DFT results

When MgCdBeSnS₄ (#82) is calculated with r2SCAN, the electron effective mass is 0.49 electron masses.
We ran PBEsol+DMFT on Ba₂FePbO₆ (#225) (remark: not the ground state) and found that its largest lasting moment of a d shell in the paramagnet is 3.699 μB and its largest instantaneous moment of a d shell is 3.868 μB.
When an isolated sheet of Na₃Ga₃Se₄Te₂ is calculated with PET-MAD-S 1.6 (machine-learned potential), the formation energy is -0.71 eV per atom.
We ran HLE16 on K₂CdSnI₆ (#146) and found that its electron effective mass is 0.41 electron masses.
We ran r2SCAN on Hf₂Mn (#139) and found that its formation energy is 0.07 eV per atom.
We ran r2SCAN+D3(BJ) on C₁₄H₁₆Cl₂N₂O₆ (#2) (under 4 GPa) and found that its lattice constant a is 4.706 Å, its lattice constant b is 6.559 Å, its lattice constant c is 11.42 Å, its density is 1.978 g/cm³, its mean distance to the nearest neighbour is 1.161 Å and its shortest distance from N to its first shell of neighbours is 1.017 Å. In experiments on C14H16Cl2N2O6 (P-1), a = 4.966, b = 7.477, c = 11.845 Å (single crystal, 180 K, single-crystal X-ray diffraction, on the paper's own axes).
We ran r2SCAN on In₂Ga₃P₄Sb (#160) (uniaxial strain ε = -1.5% along [112̄0]) and found that its energy relative to the unstrained cell is 1.767 meV/atom and its uniaxial stress, positive in tension is -1.582 GPa.
When Ti₂N₂BrI (#25) (at the lattice parameters of Hf₂N₂BrI) is calculated with r2SCAN+D3(BJ), the calculated band gap is 0.33 eV.
We ran LDA on WNb₃S₇Te (#6) (+2.4% (001) biaxial strain) and found that its density of states within about 0.4 eV of the Fermi level is 0.614 states/eV per atom.
When MnGaSn (#139) (without spin polarization) is calculated with PBEsol, the calculated band gap is 0.00 eV.
When C₂H₂N₂S (#62) (under 8 GPa) is calculated with MACE-MPA-0+D3(BJ) (machine-learned potential) (remark: without LO-TO splitting), the highest zone-center phonon is 3518 cm⁻¹.
We ran HSE06 on RhAgNiAl₅ (#156) (under 2 GPa) and found that its volume is 14.9 Å³ per atom.
We ran GLLB-SC on 6H-SiC (#186) (shear strain of +3.6% between the [112̄0] and [11̄00] directions) and found that its hole mass (harmonic mean over directions) is 0.663 m_e. Measurements on unstrained SiC (6H, P63mc) find a hole mass of 1 m_e (single overall value).
When TaCoCu4 (F-43m) is calculated with SevenNet-l3i5 (machine-learned potential) (remark: without LO-TO splitting), the highest zone-center phonon is 400 cm⁻¹.
We ran LDA on CuBS₂ (#4) (uniaxial strain ε = -0.75% along [001]) (remark: doubtful) and found that its electron effective mass is 0.91 electron masses.
When Nb₂Co₃Al₃ (#99) (uniaxial strain ε = +0.75% along [110]) is calculated with r2SCAN, the mean transverse strain is -0.183 %.